Simulation summary

tetragonal Ti2PdSi2 (space group P4/mbm, no. 127) by r²SCAN → density of states within about 0.2 eV of the Fermi level 0.476 states/eV per atom
cubic CaIn2O4 (space group Fd-3m, no. 227) by HSE → lowest optical phonon at the zone centre (negative if imaginary) 97.09 cm⁻¹
orthorhombic FeB2 (space group Pnma, no. 62), pressure: 5 GPa by PET-OMAD-S (machine-learned potential) → mean lattice thermal conductivity at 300 K 49.80 W/(m K), mean lattice thermal conductivity at 300 K with a single isotope of each element 51.65 W/(m K)
monoclinic CuCdAlS3 (space group Cm, no. 8) by GGA-PBEsol → volume 20 Å³/atom
orthorhombic ScNi5 (space group Cmmm, no. 65) by GGA-PBEsol → lowest optical phonon at the zone centre (negative if imaginary) 147.7 cm⁻¹
monoclinic Sb2STeSe (space group P2/m, no. 10) by TPSSh (remark: doubtful: the gap is so narrow that the bands may be crossed or inverted) → calculated band gap 0.1 eV
triclinic CsAuSe2O8 (space group P-1, no. 2) by GGA-PBEsol (remark: without LO-TO splitting) → highest zone-center phonon frequency 942 cm-1
trigonal ordered Na0.5Li0.5TaS2 (space group P-3m1, no. 164), under biaxial strain of -1% in the (0001) plane by DD-PBE0 → calculated band gap 1.0 eV
trigonal TaV2S5Se (space group P3m1, no. 156) by rVV10 → lowest optical phonon at the zone centre (negative if imaginary) 20.30 cm⁻¹
tetragonal ordered AlAs0.2Sb0.8 (space group I-4, no. 82), pressure: 1 GPa by r²SCAN → lowest optical phonon at the zone centre (negative if imaginary) 87.04 cm⁻¹, mean lattice thermal conductivity at 300 K 40.07 W/(m K), lattice thermal conductivity across the c axis at 300 K 40.07 W/(m K), lattice thermal conductivity along the c axis at 300 K 40.06 W/(m K), mean lattice thermal conductivity at 300 K with a single isotope of each element 40.94 W/(m K)
PuCl3 (space group P63/m), +4.5% biaxial strain in the (0001) plane by BLYP+U → net magnetic moment 1.2 μB/atom
triclinic ordered Ba2GeSe0.5S3.5 (space group P1, no. 1), in the unit cell of Ba4Si2SeS7 by RS-DDH → calculated band gap 3.6 eV
orthorhombic ordered Cd0.25Zn0.75Se0.75Te0.25 (space group Pmm2, no. 25) by HISS+SOC (remark: without LO-TO splitting) → highest zone-center phonon frequency 229 cm-1
trigonal LiYSeTe (space group P3m1, no. 156), in the unit cell of LiScSeTe by r2SCAN+rVV10 → calculated band gap 1.6 eV
tetragonal ordered AlAs0.8Sb0.2 (space group I-4, no. 82), under uniaxial strain of -0.8% in the [001] direction by HSE → calculated band gap 1.9 eV
tetragonal BaHfN2 (space group P4/nmm, no. 129) by DD-r2SCANH → calculated smallest direct gap 2.537 eV; vs experiment: smallest direct gap = 2.18 eV (298 K, diffuse reflectance)